Al1 Ga3 In2 N6 in #156 was studied in DFT (PBE), where its theoretical smallest direct gap equals 0.493 eV.

In1 O7 Sc1 Si2 in #5 (pressure: 3 GPa) was studied in mBJ, where its theoretical smallest direct gap equals 5.908 eV.

Within MACE-MPA-0 (machine-learned potential), S3 Te1 Zn4 in #156 is found to have a shear modulus (Hill average) of 23.65 GPa, a Young's modulus (Hill average) of 62.27 GPa, an elastic constant C11 of 87.01 GPa, an elastic constant C12 of 41.73 GPa, an elastic constant C13 of 34.38 GPa and an elastic constant C33 of 116.4 GPa.

Within LAK, silver (Ag) (pressure: 6 GPa) is found to have a density of states within about 0.2 eV of the Fermi level of 0.264 states/eV per atom, a mean Fermi velocity of 14.59 10⁵ m/s, a Drude plasma energy (mean over directions) of 9.213 eV and a resistivity times mean free path, ρλ (mean over directions) of 8.709 10⁻¹⁶ Ω m². Experimentally, Ag (Fm-3m) at ambient pressure has a plasma energy of 9.1 eV (Drude, interband term separate).

Within WC, Co1 Cu1 W2 in #123 is found to have a density of states within about 0.2 eV of the Fermi level of 0.868 states/eV per atom and a mean Fermi velocity of 3.629 10⁵ m/s.

Within GFN1-xTB (tight binding), boron nitride (BN) in #187 (ε_biax = -0.8% in the (0001) plane) is found to have a lowest optical phonon at the zone centre (negative if imaginary) of 10.59 cm⁻¹.

Within r2SCAN meta-GGA, As2 Ga3 N1 in #44 is found to have a density of 5.627 g/cm³, a mean distance to the nearest neighbour of 2.137 Å, a lattice constant a of 3.740 Å, a lattice constant b of 11.27 Å, a lattice constant c of 5.224 Å and a mean distance from the Ga site to its first shell of neighbours of 2.043 Å.

tantalum pentoxide (Ta2O5) in #65 was studied in DFT (PBEsol), where its volume equals 13.8 Å³ per atom. Experiment gives Ta2O5 (Pmmm) a volume of 12.73 Å³/atom (diffraction).

Co1 Hf1 Pd1 Si2 in #119 was studied in MACE-MPA-0 (machine-learned potential) (remark: without LO-TO splitting), where its highest zone-center phonon equals 492 cm⁻¹.

Within optB88-vdW, trigonal Se in P3121 (remark: doubtful: it relaxed to a cell whose proportions differ from the given one's by over 8%) is found to have a shear modulus (Hill average) of 14.93 GPa, a Young's modulus (Hill average) of 37.19 GPa, an elastic constant C11 of 30.15 GPa, an elastic constant C12 of 9.78 GPa and an elastic constant C13 of 23.39 GPa. When it is measured, the shear modulus is 6.46 GPa (gray), the Young's modulus is 23.4 GPa (hexagonal, isotropic average from single-crystal elastic constants, ultrasonics), the C11 is 19.8 GPa (at room temperature, on a single crystal), the C12 is 7.1 GPa (hexagonal, single crystal, 300 K) and the C13 is 25.2 GPa (trigonal, single crystal, 298 K).

Within DFT (PBE), Ag1 In1 O1 in #216 is found to have a lowest optical phonon at the zone centre (negative if imaginary) of 94.44 cm⁻¹.

Within DFT (PBEsol), scandium tantalate (ScTaO4) in #15 (cell parameters taken from YTaO4) is found to have a theoretical band gap of 3.53 eV.

WHfO4 in Cmmm (+2.4% biaxial strain in the (001) plane, other dimensions held) was studied in WC, where its density of states within about 0.2 eV of the Fermi level equals 0.784 states/eV per atom.

Within DFT (PBEsol), Ga2AlSbAs2 in Cm (+2% biaxial strain in the (001) plane) is found to have a volume of 25.4 Å³ per atom.

Within SevenNet-l3i5 (machine-learned potential), AlB2-type hafnium diboride is found to have a volume of 10.0 Å³ per atom. As measured, HfB2 (P6/mmm) has a volume of 9.90 Å³/atom (diffraction).

TaNb2P3 in P3m1 was studied in DFT (PBEsol), where its volume equals 18.8 Å³ per atom.

Within DFT (PBE), Al1 B1 N1 P1 in #187 (+1% [11-20] uniaxial strain) (remark: doubtful: the gap is so narrow that the bands may be crossed or inverted) is found to have a theoretical smallest direct gap of 0.464 eV.

B1 hafnium carbide (ε_biax = +1% in the (110) plane) was studied in DFT (PBE), where its volume equals 12.8 Å³ per atom.

CdHgSTe in P3m1 (+1.6% biaxial strain in the (0001) plane) was studied in DFT (PBE), where its volume equals 32.4 Å³ per atom.

Cs2 Mn1 Sn1 Te4 in #70 (+1.2% [010] uniaxial strain) was studied in MACE-MPA-0 (machine-learned potential), where its energy relative to the unstrained cell equals 0.164 meV/atom and its uniaxial stress, positive in tension equals 0.098 GPa.

Mo1 S8 V2 W1 in #187 (ε_biax = -1.5% in the (0001) plane) was studied in RPBE, where its theoretical band gap equals 0.00 eV.

Mo1 S2 Se2 W1 in #6 (ε_biax = +1% in the (001) plane) was studied in HSE06 hybrid DFT (remark: doubtful: the step to a band edge, which was taken from another method's bands, may not hold here), where its theoretical smallest direct gap equals 1.688 eV. As measured, Mo1 S2 Se2 W1 (alloy, P63/mmc) has an optical gap of 1.74 eV (nanostructure, UV-Vis absorbance).

Ag1 Cu1 In1 Ni3 in #187 (pressure: 5 GPa) was studied in PW91, where its density of states within about 0.2 eV of the Fermi level equals 0.611 states/eV per atom.

Within PET-OMat-S (machine-learned potential), Bi2 K3 O9 Sb1 in #123 is found to have a volume of 15.0 Å³ per atom.

Ba1 N2 Si1 in #156 was studied in PBE+D3(BJ), where its volume equals 15.7 Å³ per atom. When Ba1 N2 Si1 (Cmce) is measured, the volume is 15.09 Å³/atom (150 K, diffraction).

2H-SiGe (ε_biax = -0.8% in the (0001) plane) was studied in Tersoff (force field), where its lowest optical phonon at the zone centre (negative if imaginary) equals 128.1 cm⁻¹.

Br6 Cs3 Y1 in #225 was studied in MS2, where its theoretical band gap equals 4.80 eV.

Al3 Co1 Ni1 Rh1 in #99 was studied in r2SCAN meta-GGA, where its magnetic moment equals 0.13 μB per atom.

Within PET-OMAD-S (machine-learned potential), rock-salt LaN in Fm-3m is found to have a bulk modulus of 172 GPa. Experimentally, it has a bulk modulus of 135.5 GPa (powder, high-pressure XRD).

Within DFT (PBE), hafnium germanate (HfGeO4) in #115 (cell parameters taken from HfSnO4) is found to have a theoretical band gap of 0.28 eV.

Within rev-vdW-DF2, an isolated sheet of Ge1 S2 Sn1 (uniaxial strain of +0.75% in the sheet plane, transverse to the shortest primitive vector) is found to have a transverse strain in the plane of -0.323 %.

Within GFN1-xTB (tight binding), C6 Cd1 in #191 (pressure: 1.5 GPa) is found to have a theoretical band gap of 0.00 eV.